Task: estimate the PBEsol result for ordered Cd0.25Mg0.75S in P3m1, no. 156.
Answer: volume 23.1 Å³ per atom

Q: What does SevenNet-0 (machine-learned potential) give for Al2CO in P-6m2?
A: The lowest optical phonon at the zone centre (negative if imaginary) is 280.8 cm⁻¹.

Q: What does WC give for Al6Cu6Sc in Immm, no. 71?
A: The calculated band gap is 0.00 eV.

Task: estimate the MACE-MPA-0 (machine-learned potential) result for ordered SnZr0.5Hf0.5O3 in P4/mmm, no. 123.
Answer: volume 14.5 Å³ per atom

Task: estimate the PBEsol result for MoNbN2 in P4/mmm, no. 123.
Answer: density of states within about 0.2 eV of the Fermi level 0.623 states/eV per atom and mean Fermi velocity 5.375 10⁵ m/s

Q: What does HSE06 give for GaAlBN3 in P3m1 (at 12 GPa)?
A: The calculated band gap is 4.11 eV.

Task: estimate the PBE result for ordered InAl0.5Ga0.5O3 in R3, no. 146.
Answer: formation energy -1.92 eV per atom

Task: estimate the PET-OMAD-S (machine-learned potential) result for MoTiSi4 in F222, no. 22.
Answer: formation energy -0.61 eV per atom

Q: What does PBEsol give for PdCo3GeSi3 in Pm, no. 6?
A: The density is 7.317 g/cm³, the mean distance to the nearest neighbour is 2.292 Å, the lattice constant a is 5.284 Å, the lattice constant b is 3.154 Å, the lattice constant c is 5.993 Å and the β of the conventional cell is 90.52 °.

Task: estimate the LAK result for TiHf2S6 in C2/m, no. 12.
Answer: mean electron effective mass 0.81 electron masses

Q: What does r2SCAN give for V3HfN4 in Cmmm, no. 65 (remark: doubtful)?
A: The density of states within about 0.2 eV of the Fermi level is 0.511 states/eV per atom, the spin polarisation near the Fermi level is 40.07 % and the largest spin moment on one atom is 1.552 μB.

Task: estimate the PBE result for ordered Sr0.5Ca0.5HfO3 in P4/mmm, no. 123.
Answer: calculated smallest direct gap 4.045 eV

Q: What does r2SCAN give for FeP2S4 in Pnma (at 3 GPa) (remark: doubtful)?
A: The lattice constant a is 10.43 Å, the lattice constant b is 3.330 Å, the lattice constant c is 13.46 Å, the density is 3.496 g/cm³, the mean distance to the nearest neighbour is 2.169 Å and the mean distance from the P site to its first shell of neighbours is 2.622 Å.

Q: What does PBEsol give for ordered Hf0.5Zr0.25Ti0.25O2 in I-4, no. 82 (+1.2% biaxial strain in the (100) plane) (remark: doubtful)?
A: The mean electron effective mass is 2.55 electron masses.

Task: estimate the HSE06 result for Si3Ge2Sn in P3m1, no. 156.
Answer: calculated band gap 0.25 eV

Q: What does PBEsol give for Ga2SbBi in R3m, no. 160 (on the lattice of Al2SbBi)?
A: The lowest optical phonon at the zone centre (negative if imaginary) is 35.07 cm⁻¹.

Task: estimate the r2SCAN result for CuAl in P-6m2, no. 187.
Answer: volume 13.3 Å³ per atom
Measurements on CuAl (C2/m) find a volume of 14.03 Å³/atom (diffraction).

Task: estimate the HSE06 result for ordered AlP0.5As0.5 in P3m1, no. 156.
Answer: calculated band gap 2.01 eV

Task: estimate the PBEsol result for ZrPbO3 in P4mm, no. 99.
Answer: mean electron effective mass 0.32 electron masses

Task: estimate the PBE result for body-centered cubic Mo.
Answer: elastic constant C44 102.6 GPa, Poisson's ratio (Hill average) 0.300, longitudinal speed of sound in a polycrystal 6.459 km/s, transverse speed of sound in a polycrystal 3.455 km/s and elastic Debye temperature 457.7 K
Experiment gives it a C44 of 110 GPa (bcc), a Poisson's ratio of 0.31 (polycrystal, arc-cast), a longitudinal speed of sound of 6.25 km/s (polycrystal, 295 K), a transverse speed of sound of 3.35 km/s (polycrystal, 295 K) and a Debye temperature of 460 K (calorimetric, natural isotopic composition).

Q: What does SevenNet-l3i5 (machine-learned potential) give for ZrSi in Fm-3m, no. 225 (on the lattice of ZrAs) (remark: without LO-TO splitting)?
A: The highest zone-center phonon frequency is 340 cm⁻¹.

Q: What does WC give for cubic Mg2Ge (remark: doubtful: the gap is so narrow that the bands may be crossed or inverted)?
A: The calculated band gap is 0.08 eV.
As measured, it has a band gap of 0.53 eV (300 K, indirect).

Task: estimate the HSE06@PBE result for beta-NaS (+0.5% biaxial strain in the (0001) plane).
Answer: calculated smallest direct gap 2.383 eV

Q: What does LDA give for ordered Zr0.5Ti0.5VO4 in Imm2, no. 44?
A: The density is 4.957 g/cm³, the mean distance to the nearest neighbour is 1.883 Å, the lattice constant a is 6.422 Å, the lattice constant b is 6.507 Å, the lattice constant c is 5.916 Å and the mean distance from the Zr site to its 6 nearest neighbours is 2.055 Å.